Computed values

r2SCAN meta-GGA run on monoclinic LuS₂ (P2₁/c) finished: volume = 19.1 Å3/atom
r2SCAN meta-GGA run on rhombohedral Zn₆SnS₇ (R3m) finished: theoretical energy band gap = 0.38 eV
r2SCAN meta-GGA run on MgZn7S5Se3 (P3m1) finished: me* = 0.18 mₑ
EAM (force field) run on cubic MoTa (Pm-3m) finished: volume = 16.7 Å3/atom
HSE06 hybrid DFT run on orthorhombic platinum monosilicide (Pmmn) finished: volume = 14.6 Å3/atom; vs experimental value: PtSi (Pnma): volume 14.95 Å³/atom (diffraction)
GGA-PBEsol run on tetragonal GdSH (P4/nmm) finished: total magnetic moment per atom = 2.34 μB per atom
r²SCAN+D3(BJ) run on monoclinic C₆Cl₂N₄S₂ (P2₁/c) finished: theoretical energy band gap = 1.20 eV
MACE-MPA-0 (machine-learned potential) run on monoclinic Nb₁₆VTi (C2/m) (remark: without LO-TO splitting) finished: ω_max(Γ) = 187 cm⁻¹